Calculated properties

ZnAg3 intermetallic (Imm2, no. 44) by PET-MAD-S 1.6 (machine-learned potential) -> shear modulus (Hill average) 31.64 GPa, Young's modulus (Hill average) 84.65 GPa, highest zone-centre vibration of the computed cell 183.8 cm⁻¹, Poisson's ratio (Hill average) 0.338, longitudinal speed of sound in a polycrystal 3.640 km/s, transverse speed of sound in a polycrystal 1.801 km/s
ZB InAs by GFN1-xTB (tight binding) -> shear modulus (Hill average) 12.92 GPa, Young's modulus (Hill average) 35.83 GPa, elastic constant C11 63.42 GPa, elastic constant C12 47.32 GPa, elastic constant C44 17.74 GPa, Poisson's ratio (Hill average) 0.387; vs experiment: shear modulus = 28 GPa, Young's modulus = 76 GPa (polycrystal), C11 = 83.4 GPa (zincblende), C12 = 45.26 GPa, C44 = 39.6 GPa (cubic ZnS structure), Poisson's ratio = 0.28 (polycrystal)
Al4As3P (P-43m, no. 215) by PET-OMAD-S+D3(BJ) (machine-learned potential) -> shear modulus (Hill average) 37.05 GPa, Young's modulus (Hill average) 95.81 GPa, highest zone-centre vibration of the computed cell 406.6 cm⁻¹, energy of mixing from AlAs and AlP in the F-43m structure 3.192 meV/atom, Poisson's ratio (Hill average) 0.293, Vickers hardness (empirical estimate) 5.595 GPa
Y3LiS3Se2 (P-62m, no. 189) by MACE-MPA-0 (machine-learned potential) -> shear modulus (Hill average) 4.99 GPa, Young's modulus (Hill average) 14.36 GPa, elastic constant C11 53.15 GPa, elastic constant C12 46.17 GPa, elastic constant C13 24.19 GPa, elastic constant C33 54.57 GPa
Ba2ZrSnO6 (P4/mmm) by rigid-ion Morse (force field) -> shear modulus (Hill average) 97.82 GPa, Young's modulus (Hill average) 245.3 GPa, elastic constant C11 293.0 GPa, elastic constant C12 112.7 GPa, elastic constant C13 89.95 GPa, elastic constant C33 324.4 GPa